DFT results

Calculations on GaInN₂ in Cm, No. 8 with HSE06 yield a theoretical largest E_g near the Fermi energy of 1.533 eV and a theoretical energy of the lowest unoccupied state relative to the highest occupied state of 1.533 eV. As measured, In0.5Ga0.5N (alloy, wurtzite, P63mc) has a band gap of 1.75 eV (film, 295 K, optical absorption). Calculations on lead at the gallium position (Pb_Ga) in GaInSc₂O₆ in R3, No. 146 (1 in 4) with HSE06 yield a theoretical largest E_g near the Fermi energy of 1.972 eV, a theoretical energy of the lowest unoccupied state relative to the highest occupied state of 1.082 eV, a M_tot per cell of 1 Bohr magnetons and a largest local spin magnetic moment μ_spin of 0.278 Bohr magnetons. With HSE03, we obtain for neutral boron on the phosphorus site (B_P) in AlBNP in P3m1, No. 156 (under -1% of biaxial strain in the (0001) plane (on the ordered crystal's own axes), 36-atom cell) a theoretical largest E_g near the Fermi energy of 1.049 eV and a theoretical energy of the lowest unoccupied state relative to the highest occupied state of 0.000 eV. Calculations on antimony at the bismuth position (Sb_Bi) (site 6 of 6) in Bi₂AlGa in P1, No. 1 (1 in 12) with PBE0 (remark: doubtful: the k-mesh, or the interpolation on it, may be too coarse) yield a theoretical largest E_g near the Fermi energy of 0.466 eV and a theoretical energy of the lowest unoccupied state relative to the highest occupied state of 0.466 eV.